Calculated properties

DFT (r2SCAN) gives the Sn2NiLa (131) surface [No. 63] (remark: on (131), with the saddle 0.14 eV below the gas) a barrier to splitting gaseous H2 in r2SCAN of 0 eV.
DFT (r2SCAN) predicts that zirconium(IV) oxide [No. 137] has a mean linear thermal expansion at 300 K in the full quasi-harmonic approximation by r2SCAN of 11.5 10⁻⁶/K and a share of the positive part of the expansion at 300 K that modes with a negative Grüneisen parameter cancel, by r2SCAN of 0.00 %. In experiments on ZrO2 (P42/nmc), the linear thermal expansion coefficient is 10 10⁻⁶/K (tetragonal, ceramic, yttria-stabilised (Y-TZP)).
r²SCAN+rVV10 predicts that barium copper tin selenide [No. 40] has a computed band gap of 0.78 eV. Experiment gives it a band gap of 1.72 eV (orthorhombic).
hybrid DFT (HSE06) predicts that Bi3TaO7 [C2221] has a computed least direct gap of 3.53 eV and a computed band gap with spin-orbit coupling of 3.00 eV.
DFT (r2SCAN) predicts that the B33 PtHf (111) surface has a work function of 4.13 eV.
DFT (r2SCAN) predicts that Cu7InP16 [P1] has a volume of 17.4 Å³ per atom.
DFT (r2SCAN) gives CrFeTeO6 [No. 102] a bulk modulus of 211 GPa.
a hybrid's calculation of manganese's light (HSE06 ΔSCF on r²SCAN+U's structure, scaled to measurement) predicts that perovskite potassium zinc trifluoride has an energy of Mn²⁺'s emission of 2.138 eV.
DFT (r2SCAN) gives Li2CdZnP2 [R3m] a volume of 17.2 Å³ per atom.
DFT (r2SCAN) predicts that the SnZn26O27 (110) surface [No. 216] has a surface energy of 0.98 J/m².
r²SCAN+rVV10 gives half-Heusler yttrium platinum bismuth a bulk modulus of 101 GPa.
DFT (r2SCAN) gives diarsenic pentaselenide [No. 2] a density of 3.99 g/cm³, an energy above competing phases of 47 meV/atom and a cohesive energy of 2.68 eV/atom. In experiments on As2Se5 (amorphous, glass), the density is 4.53 g/cm³.